According to rVV10, monoclinic C$_{8}$H$_{20}$Cl$_{4}$Se$_{2}$Sn (space group P2$_{1}$/c) (under 2 GPa pressure) has an orientationally averaged effective hole mass (harmonic average) of 2.403 m_0.

According to PET-OMat-S (machine-learned potential), orthorhombic SrGd$_{2}$NiO$_{5}$ (space group Immm) (remark: without LO-TO splitting) has an ω$_{max}$(Γ) of 758 cm^-1.

According to DFT-r2SCAN, tetragonal Ta$_{5}$VPt$_{2}$ (space group P$\bar{4}$m2) (opposite spins on successive (100) layers) has a N(E) within ~0.4 eV of E$_{F}$ of 0.886 states/eV per atom and a highest spin moment of any atom of 1.046 Bohr magnetons.

According to DFT-r2SCAN, RbK4CuAs2 (space group R-3m) has a bulk modulus K of 20 GPa.

According to DFT-HSE06, tetragonal Ag$_{3}$Cu$_{2}$F$_{7}$ (space group I4/mmm) (under 16 GPa pressure) has a theoretical bandgap of 0.00 eV.

According to DFT-r2SCAN, M-type LuTaO$_{4}$ ((001) in-plane biaxial strain of +0.5%) has a theoretical bandgap of 4.57 eV.

At the DFT-r2SCAN level, hexagonal Hf$_{4}$C$_{2}$AsSe (space group P$\bar{6}$m2) ((0001) in-plane biaxial strain of -2.25%) shows an a of 3.350 Å, a unit-cell edge length c of 12.59 Å, a theoretical density of 12.11 g/cm3, an average nearest-neighbour interatomic distance of 2.395 Å, a distance from selenium to the closest atom in its first coordination shell of 2.743 Å and a distance from Se to its farthest first-shell neighbor of 2.743 Å.

At the DFT-PBEsol level, LaLiCdAs2 (space group P3m1) shows an orientationally averaged effective hole mass (harmonic average) of 0.230 m_0.

At the SevenNet-l3i5 (machine-learned potential) level, monoclinic Sr$_{2}$Ni$_{2}$As$_{2}$N (space group C2/m) shows an E$_{f}$ of -0.70 eV per atom.

At the EAM (force field) level, TiTaCo4Ni2 (space group Pmm2) shows an arithmetic mean of the Voigt and Reuss shear moduli of 68.72 GPa, an E$_{VRH}$ of 182.8 GPa, a VRH Poisson's ratio of 0.330, a polycrystalline longitudinal sound velocity of 5.261 km/s, an isotropic aggregate V$_{S}$ of 2.648 km/s and a Debye temperature from elastic constants of 382.7 K.

According to DFT-r2SCAN, Y2Ga2Se (space group R-3m) (+1.5% biaxial strain in the (0001) plane) has a N(E) within ~0.2 eV of E$_{F}$ of 0.224 states/eV per atom, an energy difference ΔE with respect to the unstrained lattice of 5.555 meV/atom and an avg. in-plane stress (+ = tension) of 2.647 GPa.

According to DFT-r2SCAN, orthorhombic La$_{3}$Pd$_{4}$Cu$_{4}$ (space group Immm) (uniaxial [100] strain of +1.5%) has an a of 4.311 Å, a lattice parameter b of 6.993 Å, a unit-cell edge length c of 14.27 Å, a theoretical density of 8.467 g/cm3, an average nearest-neighbour interatomic distance of 2.702 Å and a distance from lanthanum to the closest atom in its first coordination shell of 3.029 Å.

According to EAM (force field), Mo5Ag3 (space group C2/m) (remark: without LO-TO splitting) has an ω$_{max}$(Γ) of 241 cm^-1.

At the MACE-MPA-0 (machine-learned potential) level, trigonal LiAlPb$_{2}$O$_{6}$ (space group P$\bar{3}$1m) shows a lowest zone-center optical phonon frequency (negative if imaginary) of 25.68 cm^-1.

According to DFT-r2SCAN, cubic Hf$_{7}$AlN$_{2}$ (space group Fm$\bar{3}$m) (at the lattice parameters of Ti$_{7}$AlN$_{2}$) has a VRH Poisson's ratio of 0.326, a polycrystalline longitudinal sound velocity of 5.855 km/s, an isotropic aggregate V$_{S}$ of 2.977 km/s and a Debye temperature from elastic constants of 410.5 K.

At the DFT-HSE06 level, cubic MgPtNiIn (space group F$\bar{4}$3m) (uniaxial [111] strain of +1%) shows a theoretical bandgap of 0.00 eV.

According to DFT-HSE06, hexagonal LaNbB$_{4}$ (space group P6/mmm) has a N(E) within ~0.2 eV of E$_{F}$ of 0.119 states/eV per atom.

At the DFT-r2SCAN level, monoclinic La$_{3}$B$_{2}$C$_{2}$O$_{2}$ (space group C2/m) shows a theoretical density of 6.142 g/cm3, an average nearest-neighbour interatomic distance of 1.873 Å, an a of 12.80 Å, a lattice parameter b of 3.692 Å, a unit-cell edge length c of 6.488 Å and an angle between the a and c axes of the conventional cell of 119.3 deg.

According to SevenNet-0 (machine-learned potential), coesite (SiO$_{2}$) has a volume per atom of 11.9 Å3/atom. Measurements on SiO2 (C2/c) find a volume of 11.45 Å³/atom (diffraction).

At the DFT (LDA) level, orthorhombic ordered NbPtGe$_{0.5}$Si$_{0.5}$ (space group Pmc2$_{1}$) (remark: doubtful: it includes the strain energy of another functional's geometry) shows an E$_{f}$ of -0.71 eV per atom.

At the GW (G0W0 from r2SCAN) level, SnTeS4 (space group P-1) (+1% biaxial strain in the (100) plane) shows a theoretical minimum direct band gap of 1.568 eV.

At the HSE06+D3 level, AsS3F (space group Pc) shows a theoretical minimum direct band gap of 2.657 eV and an orientationally averaged effective hole mass (harmonic average) of 0.817 m_0.

According to r2SCAN+D4+SOC, C2Sb2O6S2 (space group C2/c) (at 6 GPa) has a CBM effective mass of 0.89 m_0.

According to HSEsol, CrB-type ScSi (space group Cmcm) (at 8 GPa) has a theoretical bandgap of 0.00 eV. In the lab, ScSi (Cmcm) at ambient pressure shows a band gap of 0 eV (metallic, no gap).

At the Stillinger-Weber (force field) level, Hg5ZnSe3Te3 (space group P3m1) shows a bulk modulus K of 49 GPa.

According to vdW-DF-cx, tetragonal MnIr$_{4}$Ge$_{6}$ (space group I$\bar{4}$2m) (remark: not the ground state; doubtful: it includes the strain energy of another functional's geometry) has an E$_{f}$ of -0.20 eV per atom.

According to DFT-PBEsol, hexagonal Ni$_{9}$InSn$_{2}$ (space group P$\bar{6}$m2) has a volume per atom of 13.6 Å3/atom.

At the MACE-MPA-0 (machine-learned potential) level, hexagonal Zr$_{3}$PtNiMnAl$_{3}$ (space group P$\bar{6}$) (remark: without LO-TO splitting) shows an ω$_{max}$(Γ) of 283 cm^-1.

According to SCAN, trigonal In$_{3}$Cu$_{2}$Co$_{2}$Sb$_{3}$ (space group P3m1) (remark: doubtful: it includes the strain energy of another functional's geometry) has an E$_{f}$ of 0.00 eV per atom.

According to PET-OMat-S (machine-learned potential), ZrCrN2 (space group P-6) has a volume per atom of 10.9 Å3/atom.

At the DFT-HSE06 level, Pb4HgTe5 (space group C2/m) shows an E$_{f}$ of -0.37 eV per atom.

According to MACE-MPA-0 (machine-learned potential), tetragonal Au$_{4}$Cu$_{3}$Li (space group I4/mmm) has an E$_{f}$ of -0.18 eV per atom.